We ran HSE06 on BiSe3Si [#148] and found that its computed band gap is 1.30 eV.
We ran r2SCAN on CaSb2 [P4/nmm] and found that its computed band gap is 0.00 eV. When CaSb2 (P21/m) is measured, the band gap is 0 eV (a metal, no gap).
We ran r2SCAN on V3Os2Be2 [Cmm2] and found that its computed band gap is 0.00 eV.
We ran r2SCANh on FHfO3Y [#14] and found that its computed band gap is 5.88 eV.
When In2Al5P7 (indium aluminum phosphide) [#143] is calculated with r2SCAN, the computed band gap is 2.22 eV.
We ran HSE06 on TlCu3S2 [P-3m1] and found that its computed band gap is 1.93 eV.
When BLuSi [#187] is calculated with r2SCAN, the computed band gap is 0.00 eV.
When perovskite O3TbV [#62] is calculated with HSE06 (remark: 4f levels left out), the computed band gap is 2.64 eV.
We ran HSE06 on Na3MgNbO5 (sodium magnesium niobium oxide) [#12] and found that its computed band gap is 5.10 eV.
When WCrB4 (tungsten chromium boride) [#191] is calculated with r2SCAN, the computed band gap is 0.00 eV.
We ran GW (G0W0 from r2SCAN) on BaLu2MgO5 [Immm] and found that its computed band gap is 4.94 eV.
We ran r2SCAN on rhombohedral AgBiSe2 [#166] and found that its computed band gap is 0.50 eV. When AgBiSe2 (P-3m1) is measured, the band gap is 0.6 eV (at an unstated temperature).
When the Sr-Cu-Ga compound Sr2Cu8Ga9 [#166] is calculated with r2SCAN, the computed band gap is 0.00 eV.
We ran HSEsol on La4OsBrCl3 [P-1] and found that its computed band gap is 0.86 eV.
When Ta5Cu3Si4 [Cm] is calculated with PBE, the computed band gap is 0.00 eV.
When Rb3AlO3 [C2/m] is calculated with HSE06, the computed band gap is 4.41 eV.